Simulation summary

Measurements on Al2Se3 (wurtzite, P63mc) find a band gap of 3.1 eV (298 K).
Q: What does HSE06+D3(BJ) give for Al2Se3 (space group P3m1)?
A: The calculated minimum vertical band gap is 2.691 eV.

Task: estimate the HSE06 hybrid DFT result for KAlMo2O8 (space group P-3m1).
Answer: calculated minimum vertical band gap 5.598 eV

Q: What does HSE06 hybrid DFT give for MgZnCdHgSe4 (space group I-4)?
A: The calculated minimum vertical band gap is 1.647 eV.

Task: estimate the HSE06 hybrid DFT result for Hg3ZnS4 (space group I-42m).
Answer: calculated minimum vertical band gap 0.994 eV

Task: estimate the HSE06 hybrid DFT result for Ge2 Si1 (space group P3m1) (-2.25% equibiaxial strain in (0001), other strain components zero).
Answer: calculated minimum vertical band gap 1.835 eV

In experiments on In0.5Ga0.5N (alloy, wurtzite, P63mc), the band gap is 1.75 eV (film, 295 K, optical absorption).
Q: What does B1WC give for ordered In₀.₅Ga₀.₅N (space group P3m1)?
A: The calculated minimum vertical band gap is 1.467 eV.

Q: What does HSE06 hybrid DFT give for Br2 Hg1 I2 Li2 (space group P1)?
A: The calculated minimum vertical band gap is 3.259 eV.

Q: What does N12 give for Cd4MgZnSe5Te (space group Cm) (-1% biaxial strain in the (001) plane)?
A: The calculated minimum vertical band gap is 0.755 eV.

Task: estimate the HSEsol result for Al1 As1 Se1 Zn1 (space group R3m).
Answer: calculated minimum vertical band gap 2.292 eV

In experiments on unstrained CdS (P63mc), the band gap is 2.4 eV (bulk).
Q: What does HSE06 hybrid DFT give for wurtzite CdS (+3% [0001] uniaxial strain)?
A: The calculated minimum vertical band gap is 1.877 eV.

Task: estimate the rev-vdW-DF2 result for Hg3 S2 Se1 (space group C2/c).
Answer: calculated minimum vertical band gap 0.929 eV

When GaAlO3 (alloy, R-3c) is measured, the band gap is 6.45 eV (film, XPS energy-loss onset).
Task: estimate the HSE06 hybrid DFT result for GaAlO3 (space group R32).
Answer: calculated minimum vertical band gap 6.173 eV

Q: What does HSE06 hybrid DFT give for ordered BaS₀.₂Se₀.₈ (space group Immm)?
A: The calculated minimum vertical band gap is 2.969 eV.

Q: What does HSE06 hybrid DFT give for Bi2 O7 Si2 (space group C2/m)?
A: The calculated minimum vertical band gap is 3.540 eV.

As measured, unstrained AgGaO2 (β, cristobalite structure, Pna21) has a band gap of 2.18 eV.
Task: estimate the DD-r²SCANH result for alpha-AgGaO₂ (space group R3̄m) ((0001) biaxial strain, ε = -2%).
Answer: calculated minimum vertical band gap 3.611 eV

Q: What does PBE0-1/3 give for strontium aluminum vanadium oxide (Sr₂AlVO₆) (space group Fm3̄m)?
A: The calculated minimum vertical band gap is 4.160 eV.

Task: estimate the TASK result for ordered Ba₀.₅Sr₀.₅PtO₃ (space group Amm2).
Answer: calculated minimum vertical band gap 1.299 eV

Task: estimate the DFT (PBEsol) result for CuCd2AlS4 (space group I-4) (on the lattice of CuHg2AlS4).
Answer: calculated minimum vertical band gap 0.898 eV

Task: estimate the r²SCAN+D4 result for calcium copper oxide (CaCu₂O₄) (space group Pmna).
Answer: calculated minimum vertical band gap 1.127 eV

Task: estimate the r²SCANh+SOC result for C7 Si1 (space group R3m).
Answer: calculated minimum vertical band gap 4.363 eV

Q: What does HSE12s give for C3 Ge1 Si3 Sn1 (space group Cm) ((010) biaxial strain, ε = +0.5%)?
A: The calculated minimum vertical band gap is 0.692 eV.

Task: estimate the WC result for calcium magnesium telluride (CaMgTe₂) (space group R3̄m) ((0001) biaxial strain, ε = -3.6%).
Answer: calculated minimum vertical band gap 2.088 eV

Measurements on AgI (wurtzite, P63mc) find a band gap of 2.8 eV (300 K).
Task: estimate the TASK result for silver iodide (AgI) (space group Cmme).
Answer: calculated minimum vertical band gap 3.496 eV

Task: estimate the TASK result for Cd2InGa3O8 (space group R-3m).
Answer: calculated minimum vertical band gap 2.994 eV

Q: What does WC give for ordered CdS₀.₂₅Se₀.₇₅ (space group P4̄m2)?
A: The calculated minimum vertical band gap is 0.465 eV.

Task: estimate the r2SCAN meta-GGA result for Li2 Si1 Sr1 Te4 (space group I4̄2m).
Answer: calculated minimum vertical band gap 0.968 eV

Task: estimate the LC-ωPBE result for Pb4SnSe3Te2 (space group R3m).
Answer: calculated minimum vertical band gap 4.173 eV

Measurements on Mg2 O4 Si1 (forsterite, Pnma) find a band gap of 8.7 eV (300 K, normal-incidence specular reflectance).
Q: What does DFT-LDA give for Mg2 O4 Si1 (space group Cmc2₁)?
A: The calculated minimum vertical band gap is 5.027 eV.

Q: What does HSE06 hybrid DFT give for As2 Bi1 Cd2 Sb1 Sn2 (space group C2) (remark: doubtful: the gap is so narrow that the bands may be crossed or inverted)?
A: The calculated minimum vertical band gap is 0.125 eV.

Q: What does rSCAN give for F3 Ge1 (space group Fm3̄m)?
A: The calculated minimum vertical band gap is 4.837 eV.

Q: What does DFT (PBEsol) give for ordered LiMg₀.₅Hg₀.₅F₃ (space group R3) ([0001] axis strained by +3%, remaining dimensions unchanged)?
A: The calculated minimum vertical band gap is 3.045 eV.

Task: estimate the HSE06 hybrid DFT result for cadmium lead selenide (CdPb₂Se₃) (space group P3̄m1).
Answer: calculated minimum vertical band gap 1.021 eV, orientationally averaged effective hole mass (harmonic average) 0.372 m_0, shear modulus (VRH average) 22.13 GPa, modulus of elasticity (Hill average) 58.69 GPa, c11 83.07 GPa and c12 43.85 GPa